DFT results

When hexagonal BiTeCl in No. 186 (geometry: r2SCAN-rVV10) is calculated with HSE06 hybrid DFT, the theoretical energy band gap is 1.81 eV. In the lab, BiTeCl (P63mc) shows a band gap of 0.7 eV (polar hexagonal layered, optical spectroscopy). We ran BEEF-vdW on Cr2GeC MAX phase in P63/mmc and found that its formation energy is -0.04 eV atom⁻¹. When Cu12Sb4S13 in I-43m is calculated with optB88-vdW, the volume is 19.4 Å³/atom. In experiments on Cu12Sb4S13 (I-43m), the volume is 19.00 Å³/atom (295 K, diffraction). We ran vdW-DF-cx on defect chalcopyrite In2HgTe4 and found that its volume is 34.6 Å³/atom. As measured, it has a volume of 33.81 Å³/atom (diffraction). We ran optB86b-vdW on orthorhombic In4Te3 in No. 58 and found that its volume is 32.3 Å³/atom. As measured, it has a volume of 31.62 Å³/atom (diffraction). We ran PBE+D3 on marcasite-type RuP2 in Pnnm and found that its unit-cell edge length a is 5.101 Å, its unit cell dimension b is 5.871 Å and its unit-cell parameter c is 2.861 Å. Experimentally, RuP2 (Pnnm) has a = 5.117, b = 5.891, c = 2.871 Å (diffraction, on the paper's own axes). When cubic SrF2 in No. 225 is calculated with B3LYP, the ε_∞ is 2.08. As measured, it has an electronic permittivity of 2.07 (on a single crystal). When cubic Laves phase Al2Ce is calculated with PBE0, the volume is 21.9 Å³/atom. In the lab, it shows a volume of 21.74 Å³/atom (diffraction). When tetragonal FeGe2 in No. 140 is calculated with optB86b-vdW, the unit-cell edge length a is 5.868 Å and the unit-cell parameter c is 4.914 Å. As measured, it has a = 5.899 Å (CuAl2 type). When ReSi in P213 is calculated with DFT (PBE), the volume is 13.8 Å³/atom. When it is measured, the volume is 13.61 Å³/atom (diffraction). When rhombohedral InO3H3 in No. 148 is calculated with r2SCAN meta-GGA, the volume is 9.1 Å³/atom. We ran r2SCANh on rhombohedral PbCs4Br6 and found that its volume is 43.7 Å³/atom. In experiments on PbCs4Br6 (R-3c), the volume is 42.84 Å³/atom (diffraction). When delafossite CuGaO2 in R-3m is calculated with r2SCAN meta-GGA (remark: the highest polar mode's), the TO phonon wavenumber at the Brillouin zone centre is 622 cm⁻¹. We ran BEEF-vdW on hexagonal MnCsBr3 in No. 194 and found that its spin moment at the Mn site is 4.46 Bohr magnetons. Measurements on MnCsBr3 (P63/mmc) find an ordered moment of 3.3 μB (for Mn, neutron diffraction). When NaCl-type ThC is calculated with rVV10, the formation energy is -0.30 eV atom⁻¹. Experiment gives it a formation enthalpy of -125.6 kJ/mol (298 K). We ran BLYP on KI in Fm-3m and found that its theoretical energy band gap is 3.73 eV. Experimentally, KI (Fm-3m) has a band gap of 6.2 eV (rocksalt).